Compound, Space group, System, Functional, Volume [Å³ per atom], experiment
Mg3BeFe4P16O48, P2, -, r2SCAN+U, 12, -
Li7TaO6, P1, -, r2SCAN, 9, -
Nb2Pd, Fmmm, -, r2SCAN, 17, -
W2CuAl5, P-4m2, -, r2SCAN, 14, -
Li7Ta5O16, P1, no spin, r2SCAN+U, 11, -
In15RhTe8S16, Cm, -, HSEsol, 31, -
cubic antiperovskite Sr3AsN, -, -, r2SCAN, 26, -
BeSe, P63/mmc, -, HSEsol, 14, -
Y15WPt16P16, Fmm2, -, r2SCAN, 19, -
Nb5Ni4P4, I4/m, -, r2SCAN, 13, -
Ru2NbGe, I4/mmm, -, r2SCAN, 15, -
Y2Ni5Cu5, Pmmm, -, r2SCAN, 14, -
Li3Ni4Ga2, P-3m1, -, r2SCAN, 11, -
half-Heusler ThNiSn, -, -, r2SCAN+rVV10, 23, volume = 23.35 Å³/atom (diffraction)
NaIrSe2, P-3m1, -, r2SCAN+rVV10, 20, -
Sc2Zr3N4, P-3m1, -, revTPSS, 13, -
NiZr2Te4, P-3m1, -, r2SCAN+rVV10, 25, -
BaPt2SnSb, P2_1/m, -, r2SCAN, 24, -
Zr32C16O12Cl, P2/m, no spin, r2SCAN, 13, -
AuScO2, P6_3/mmc, -, r2SCAN, 14, -
ZrOSe, P2_13, -, r2SCANh, 17, -
Mg2Co3Si, R-3m, -, r2SCAN, 13, -
ZrCd, P4/nmm, -, r2SCAN, 22, -
Ce2AlGe6, C2/m, -, r2SCAN, 21, -